HSEsol run on Cl7Hg2Rb3 in No. 139 finished: calculated minimum direct energy gap = 3.04 eV, calculated band gap with SOC = 1.50 eV, D_calc = 4.16 g cm⁻³, energy relative to the most stable decomposition products = 23 meV/atom
DFT-HSE06 run on ordered ZnSe0.8S0.2 in No. 160 finished: calculated minimum direct energy gap = 2.50 eV, calculated band gap with SOC = 2.36 eV; vs experimental value: ZnSe0.8S0.2 (P63mc): band gap = 2.84 eV (nanostructure, UV-vis absorption edge)
r2SCANh run on Fe4Mo2O9 in No. 2 finished: calculated minimum direct energy gap = 1.10 eV, D_calc = 5.93 g cm⁻³
DFT-HSE06 run on As2S2Te in No. 9 finished: calculated minimum direct energy gap = 0.97 eV, calculated band gap with SOC = 0.86 eV
HSE06+D3 run on BeF4O10SeTe4 in No. 6 finished: calculated minimum direct energy gap = 5.13 eV, D_calc = 4.78 g cm⁻³, energy relative to the most stable decomposition products = 28 meV/atom
DFT-HSE06 run on Ni2P2O6·10H2O in No. 8 finished: calculated minimum direct energy gap = 5.32 eV
DFT-HSE06 run on MgO6Os2 in No. 60 finished: calculated minimum direct energy gap = 1.85 eV
DFT-HSE06 run on BaBe2(BO3)F3 in P6322 finished: calculated minimum direct energy gap = 8.08 eV
DFT-r2SCAN run on AlLaO5Zr in No. 14 finished: calculated minimum direct energy gap = 5.16 eV
DFT-HSE06 run on Ca5O6Zn in No. 12 finished: calculated minimum direct energy gap = 5.15 eV
DFT-HSE06 run on half-Heusler TiRhSb in F-43m finished: calculated minimum direct energy gap = 2.38 eV
r2SCAN+rVV10 run on BiLaPdS5 in No. 4 finished: calculated minimum direct energy gap = 0.96 eV
DFT-HSE06 run on Cl6MnTe in No. 34 finished: calculated minimum direct energy gap = 3.15 eV
HSE06+D3 run on Sb2SiSe5 in C2/m finished: calculated minimum direct energy gap = 0.92 eV, D_calc = 5.37 g cm⁻³
DFT-HSE06 run on Ba3Sr6La6Al6Re4O35 in Immm finished: calculated minimum direct energy gap = 2.66 eV
DFT-HSE06 run on Nd4O9Ru2 in No. 81 (remark: 4f levels left out) finished: calculated minimum direct energy gap = 1.39 eV
DFT-r2SCAN run on Ca2PdZrO6 in R-3 finished: calculated minimum direct energy gap = 1.85 eV
DFT-HSE06 run on Se2TeZn3 in No. 119 finished: calculated minimum direct energy gap = 2.11 eV
DFT-HSE06 run on In3Al5As8 in C2 finished: calculated minimum direct energy gap = 1.84 eV, D_calc = 4.52 g cm⁻³, energy relative to the most stable decomposition products = 5 meV/atom
DFT-HSE06 run on AuBa5Hf2O18ScSrTi2 in No. 156 finished: calculated minimum direct energy gap = 3.18 eV
r2SCAN+rVV10 run on Lu2In3P5 in P3m1, no spin finished: calculated minimum direct energy gap = 1.27 eV
DFT-HSE06 run on B-site ordered inverse spinel Fe2NiO4 in No. 91 finished: calculated minimum direct energy gap = 3.53 eV, D_calc = 5.38 g cm⁻³; vs experimental value: Fe2NiO4 (inverse spinel, Fd-3m): density = 5.26 g/cm³
DFT-r2SCAN run on InO in No. 139 finished: calculated minimum direct energy gap = 1.07 eV
DFT-r2SCAN run on AlGa2InO6 in No. 10 finished: calculated minimum direct energy gap = 2.49 eV
DFT-HSE06 run on Cr3NiO6 in No. 146 finished: calculated minimum direct energy gap = 1.87 eV, D_calc = 5.40 g cm⁻³, energy relative to the most stable decomposition products = 37 meV/atom
DFT-HSE06 run on AlBO3 in No. 12 finished: calculated minimum direct energy gap = 8.16 eV
DFT-r2SCAN run on InO3W in No. 2 finished: calculated minimum direct energy gap = 1.79 eV
DFT-r2SCAN run on MgZrN2 in R-3m finished: calculated minimum direct energy gap = 2.48 eV
DFT-HSE06 run on NbNi2O5 in No. 2 finished: calculated minimum direct energy gap = 2.32 eV, D_calc = 5.73 g cm⁻³
r2SCAN+rVV10 run on P4Sn3Zn3 in No. 1 finished: calculated minimum direct energy gap = 0.15 eV
DFT-r2SCAN run on FeTa3O6F6 in P-1 finished: calculated minimum direct energy gap = 1.63 eV
DFT-HSE06 run on BCuSSe in No. 9 finished: calculated minimum direct energy gap = 2.37 eV, calculated band gap with SOC = 2.36 eV